DFT results

Crystal	Space group	Case	Theory	Remark	Result	measured
VNiGe	Pnma	(001) surface, 14.0 Å film	WC	-	density of states within about 0.2 eV of the Fermi level 0.863 states/eV per atom	-
BaPdGeSi2(100) surface	No. 107	4.4 Å thick film	PBEsol	doubtful	density of states within about 0.2 eV of the Fermi level 0.537 states/eV per atom	-
TaNb<sub>4</sub>Mo<sub>5</sub>	No. 123	-	r²SCAN+SOC	-	density of states within about 0.2 eV of the Fermi level 0.622 states/eV per atom	-
Au6CuIn2	P42/mnm	(001) surface, 4.0 Å film	PBEsol	doubtful	density of states within about 0.2 eV of the Fermi level 0.528 states/eV per atom	-
NiSnSb	R-3m	-	rMS-RPBEl	-	density of states within about 0.2 eV of the Fermi level 0.523 states/eV per atom	-
RuCo<sub>2</sub>Al	-	slab cut parallel to the (110) plane, ca. 8 Å thick, outermost aluminum exchanged for titanium	PBEsol	-	density of states within about 0.2 eV of the Fermi level 0.742 states/eV per atom; spin polarisation near the Fermi level -17.74 %; largest spin moment on one atom 1.479 μB	-
Y<sub>4</sub>ScSe<sub>4</sub>(110) surface	No. 87	12.3-Å-thick slab	r²SCAN	-	density of states within about 0.2 eV of the Fermi level 0.861 states/eV per atom	-
Pt3Cu4	I4/mmm	-	HISS	-	density of states within about 0.2 eV of the Fermi level 0.296 states/eV per atom	-
VCr<sub>2</sub>	No. 139	-	LDA	-	density of states within about 0.2 eV of the Fermi level 0.494 states/eV per atom; mean Fermi velocity 5.586 10⁵ m/s	-
CaCo2P2	P4/nmm	(100) surface, 15.4 Å film	HISS	-	density of states within about 0.2 eV of the Fermi level 0.247 states/eV per atom	-
V<sub>5</sub>Ir	No. 65	-	r²SCAN	-	density of states within about 0.2 eV of the Fermi level 0.732 states/eV per atom	-
PtFeO<sub>2</sub>	-	slab cut parallel to the (11-20) plane, slab thickness of about 8 Å, indexed in the ordered cell, Fe atoms nearest the surface replaced with Ni	BEEF-vdW	-	density of states within about 0.2 eV of the Fermi level 0.865 states/eV per atom; spin polarisation near the Fermi level -35.45 %; largest spin moment on one atom 1.265 μB	-
HfTaNb(11-20) surface	No. 156	11.7-Å-thick slab	r²SCAN	-	density of states within about 0.2 eV of the Fermi level 1.323 states/eV per atom	-
Hf<sub>2</sub>Ta<sub>2</sub>NbC<sub>5</sub>	No. 139	-	PBEsol	-	density of states within about 0.2 eV of the Fermi level 0.294 states/eV per atom; shear modulus (Hill average) 218.5 GPa; Young's modulus (Hill average) 527.8 GPa; elastic constant C11 578.2 GPa; elastic constant C12 206.6 GPa; elastic constant C13 112.9 GPa	-
RuRh<sub>2</sub>Pt(100) surface	No. 119	9.5-Å-thick slab	HSE03	doubtful	density of states within about 0.2 eV of the Fermi level 1.117 states/eV per atom	-
In2Ga2PSb3	R-3m	-	OFR2	-	density of states within about 0.2 eV of the Fermi level 0.478 states/eV per atom	-
ErTiGe	No. 129	-	optPBE-vdW	-	density of states within about 0.2 eV of the Fermi level 3.239 states/eV per atom; spin polarisation near the Fermi level -73.72 %; largest spin moment on one atom 2.485 μB	ordered moment 8.6 μB (for Er, give or take 0.2, at 2 K, by neutron diffraction, on a powder)
MgNiIn(100) surface	No. 62	8.5-Å-thick slab	LDA	-	density of states within about 0.2 eV of the Fermi level 0.709 states/eV per atom	-
Rh<sub>3</sub>Ni<sub>4</sub>	-	slab cut parallel to the (001) plane, slab thickness ca. 12 Å, Miller indices {100} in the underlying cubic lattice, Ir substitution at the outermost Rh positions	HSE06	-	density of states within about 0.2 eV of the Fermi level 0.525 states/eV per atom; spin polarisation near the Fermi level -36.93 %; largest spin moment on one atom 1.025 μB	-
GaAl<sub>3</sub>N<sub>3</sub>Sb	No. 156	2D slab, 1L	r²SCAN	doubtful	density of states within about 0.2 eV of the Fermi level 0.201 states/eV per atom	-
Zr<sub>2</sub>Ti<sub>2</sub>CrN<sub>5</sub>(110) surface	No. 107	8.7-Å-thick slab	PBEsol	not the ground state	density of states within about 0.2 eV of the Fermi level 0.358 states/eV per atom; spin polarisation near the Fermi level -11.01 %; largest spin moment on one atom 2.583 μB	-
MoRh<sub>3</sub>Zn<sub>2</sub>(101) surface	No. 123	10.9-Å-thick slab	WC	-	density of states within about 0.2 eV of the Fermi level 0.737 states/eV per atom	-
Nb<sub>4</sub>GeSe<sub>8</sub>	No. 12	2D slab, 1L	r²SCAN+rVV10	-	density of states within about 0.2 eV of the Fermi level 0.517 states/eV per atom	-
Mg<sub>3</sub>La<sub>3</sub>Pt<sub>2</sub>Pd(10-10) surface	No. 189	6.6-Å-thick slab	HSE06	-	density of states within about 0.2 eV of the Fermi level 0.578 states/eV per atom	-
In<sub>2</sub>Ga<sub>2</sub>BAs<sub>5</sub>	No. 160	-	PBEsol	-	density of states within about 0.2 eV of the Fermi level 0.042 states/eV per atom; shear modulus (Hill average) 33.94 GPa; Young's modulus (Hill average) 87.12 GPa; elastic constant C11 106.9 GPa; elastic constant C12 45.96 GPa; elastic constant C13 38.03 GPa	-
Sc2In2S	R-3m	(11-20) surface, 3.5 Å film	r²SCAN	-	density of states within about 0.2 eV of the Fermi level 1.134 states/eV per atom	-
LaScP2	R-3m	(11-20) surface, 11.9 Å film	HSE06	-	density of states within about 0.2 eV of the Fermi level 0.089 states/eV per atom	-
Rh<sub>4</sub>CoAl<sub>5</sub>	No. 123	-	LDA	-	density of states within about 0.2 eV of the Fermi level 0.282 states/eV per atom; largest spin moment on one atom 0.000 μB	-
VSe<sub>2</sub>	No. 187	2D slab, number of layers: 4	LDA	-	density of states within about 0.2 eV of the Fermi level 0.694 states/eV per atom; spin polarisation near the Fermi level -18.02 %; largest spin moment on one atom 0.710 μB	-
Ru<sub>2</sub>Co<sub>2</sub>NiAl<sub>5</sub>	No. 38	-	HSE12s	-	density of states within about 0.2 eV of the Fermi level 0.258 states/eV per atom; spin polarisation near the Fermi level 0.51 %; largest spin moment on one atom 1.720 μB	-
LaIn<sub>3</sub>Bi<sub>2</sub>(001) surface	No. 15	9.2-Å-thick slab	PBEsol	-	density of states within about 0.2 eV of the Fermi level 0.455 states/eV per atom	-
MgSc<sub>4</sub>Ag(110) surface	No. 123	9.2-Å-thick slab	PBEsol	-	density of states within about 0.2 eV of the Fermi level 1.649 states/eV per atom	-